DFT results

* ordered Bi2Se0.75S0.25 (#156), +2.4% strain along the [0001] axis, no transverse cell relaxation: GFN1-xTB (tight binding) (remark: doubtful: it relaxed to a cell whose proportions differ from the given one's by over 8%) total energy per atom referenced to zero strain 4.875 meV/atom, stress along the uniaxial loading direction (positive for tension) 2.235 GPa
* MnZnTe2 (#160): GGA-PBEsol (remark: not the ground state) crystal density 5.345 g/cm³, mean nearest-neighbor separation 2.651 angstrom, a-axis length 4.350 angstrom, c 21.36 angstrom, Mn-site bond length averaged over the 4 nearest neighbours 2.683 angstrom
* ordered Ba0.5Sr0.5HfO3 (#123), under biaxial strain of -1.5% in the (001) plane: GGA-PBEsol (remark: doubtful) total energy per atom referenced to zero strain 8.828 meV/atom
* ordered Cd0.8Hg0.2Te (#156): GGA-PBEsol crystal density 6.228 g/cm³, mean nearest-neighbor separation 2.814 angstrom, a-axis length 4.594 angstrom, c 37.59 angstrom, Te-site bond length averaged over the 4 nearest neighbours 2.815 angstrom
* Li2NiAlO4 (#12), under biaxial strain of +0.75% in the (001) plane: GGA-PBEsol longest center-to-vertex distance in the Ni coordination polyhedron 1.978 angstrom, out-of-plane strain ε_⊥ for the (001) orientation -0.507 %
* γ-indium(III) sulfide: PET-OMat-S+D3(BJ) (machine-learned potential) shear modulus (VRH average) 21.78 GPa, E_VRH 55.41 GPa, elastic stiffness coefficient c11 114.3 GPa, elastic stiffness coefficient c12 40.78 GPa, elastic stiffness coefficient c13 18.27 GPa, elastic stiffness coefficient c33 39.87 GPa
* BaCuSnS4 (#107): GGA-PBEsol crystal density 4.612 g/cm³, mean nearest-neighbor separation 2.581 angstrom, a-axis length 4.573 angstrom, c 15.42 angstrom, S-site bond length averaged over the 2 nearest neighbours 2.489 angstrom
* TaIrSi2 (Pmc21): GGA-PBEsol average volume per atom 14.4 Å³/atom
* MnFe2Ni (#156): SevenNet-0 (machine-learned potential) elastic stiffness coefficient c44 96.32 GPa, Poisson's ratio (Hill) 0.295, polycrystalline longitudinal sound velocity 6.718 km/s, transverse sound velocity v_t of the polycrystalline aggregate 3.620 km/s, Debye temperature derived from elastic moduli 545.8 K
* CaCdPI (#25), pressure: 1 GPa: GGA-PBE average volume per atom 35.9 Å³/atom
* AgCoP2O7 (#4): PBE+U net spin moment 0.00 μB per atom
* ordered Ta0.5Nb0.5Co2 (#166), under biaxial strain of +4.5% in the (0001) plane: GGA-PBEsol (remark: doubtful) total energy per atom referenced to zero strain 66.22 meV/atom
* Cd2Zn3S5 (R3m), -2% biaxial strain in the (11-20) plane: GGA-PBEsol average volume per atom 21.0 Å³/atom
* TlGaSeTe (P-6m2), +1.5% biaxial strain in the (0001) plane: PBE+D3(BJ) total energy per atom referenced to zero strain 2.741 meV/atom, mean in-plane stress (negative in compression) 0.989 GPa
* CdGe2I6 (#164), +3% equibiaxial strain in (0001), other strain components zero: GLLB-SC (remark: doubtful) m_e* 0.35 m0
* In3GaSb4 (Pmm2): r²SCAN+rVV10 average volume per atom 33.1 Å³/atom
* Ti2Pd3 (#63): r2SCAN meta-GGA (remark: doubtful: the average over energy may be far from the value at the Fermi level itself, and can even change the other way) DOS near E_F (about ±0.4 eV) 0.770 states/eV per atom
* InGa2BN4 (#8), pressure: 5 GPa: PBE+D3(BJ) hole effective mass (harmonic mean over directions) 0.454 m0
* ordered ScGa0.5Al0.5Se3 (#8): optB88-vdW m_e* 0.32 m0
* Si3CSn2 (#156), under biaxial strain of +3% in the (0001) plane: DFT-LDA average volume per atom 20.9 Å³/atom
* NaLiP2F12 (R-3m): GGA-PBE crystal density 2.380 g/cm³, mean nearest-neighbor separation 1.705 angstrom, a-axis length 5.354 angstrom, c 26.97 angstrom, P-site bond length averaged over the 6 nearest neighbours 1.635 angstrom
* high quartz (silicon dioxide), under biaxial strain of +0.8% in the (10-10) plane: Tersoff (force field) total energy per atom referenced to zero strain 0.859 meV/atom, mean in-plane stress (negative in compression) 1.208 GPa
* ordered InAl0.5Ga0.5O3 (#146), under biaxial strain of -2% in the (0001) plane: GGA-PBEsol out-of-plane strain ε_⊥ for the (0001) orientation 1.680 %
* silicon carbide (SiC) (#156): r²SCAN+rVV10 a-axis length 2.734 angstrom, c 10.06 angstrom, crystal density 3.067 g/cm³, mean nearest-neighbor separation 1.801 angstrom; vs measured: SiC (phase not stated): density 3.17 g/cm³ (293 K)
* CuGaSSe (Cc), -1.2% biaxial strain in the (100) plane: AM05+U hole effective mass (harmonic mean over directions) 0.302 m0, total energy per atom referenced to zero strain 2.701 meV/atom, mean in-plane stress (negative in compression) -1.785 GPa
* ReMoS2Te2 (P3m1): PBE+D3(BJ) crystal density 8.192 g/cm³, mean nearest-neighbor separation 2.506 angstrom, a-axis length 3.283 angstrom, c 13.06 angstrom, Re-site bond length averaged over the 3 nearest neighbours 2.368 angstrom
* Au5CuSn6 (#164): r2SCAN meta-GGA average volume per atom 22.2 Å³/atom
* Al5P2As3 (Cm): GGA-PBEsol crystal density 3.197 g/cm³, mean nearest-neighbor separation 2.405 angstrom, a-axis length 13.12 angstrom, b 3.958 angstrom, c 9.692 angstrom, β (conventional cell) 119.5 deg
* strontium magnesium tungstate (Sr2MgWO6) (#225), pressure: 2 GPa: PET-OMAD-S+D3(BJ) (machine-learned potential) average volume per atom 11.9 Å³/atom
* beta-FeB (Pnma): MACE-MPA-0 (machine-learned potential) average volume per atom 7.8 Å³/atom; vs measured: volume 8.23 Å³/atom (300 K, diffraction)
* ordered Na0.5Li0.5MgF3 (#38): GGA-PBEsol average volume per atom 10.5 Å³/atom
* Ba3VO5 (I4/mcm): PBE+U maximum local spin moment 0.950 μ_B